B20 RhGe (P213): calculated and measured properties

### Band gap
| source | value | notes |
|---|---|---|
| LDA | 0.00 eV | calculated |
| HSE06 | 0.00 eV | calculated |
| r²SCAN+rVV10 | 0.00 eV | calculated |
| LDA (VWN) | 0.00 eV | calculated |
| PBEsol+DMFT | 0.00 eV | calculated |
| PBEsol | 0.00 eV | calculated |
| PBE | 0.00 eV | calculated |
| rMS-RPBEl | 0.00 eV | calculated |
| SCAN | 0.00 eV | calculated |
| r2SCAN | 0.00 eV | calculated |
| experiment | 0 eV | metallic, no gap |

### Debye temperature
| source | value | notes |
|---|---|---|
| r2SCAN | 311 K | calculated |
| experiment | 357 K | calorimetric, T^3 term of the low-temperature heat capacity |

### Lattice constant a
| source | value | notes |
|---|---|---|
| PBEsol | 4.845 Å | calculated |
| r2SCAN | 4.906 Å | calculated |
| experiment | 4.862 Å | FeSi type (B20) |
| experiment | 4.859 Å | 295 K, powder X-ray diffraction |

### Resistivity at 300 K
| source | value | notes |
|---|---|---|
| PBEsol | 65.54 μΩ cm | calculated |
| experiment | 150 μΩ cm | 300 K |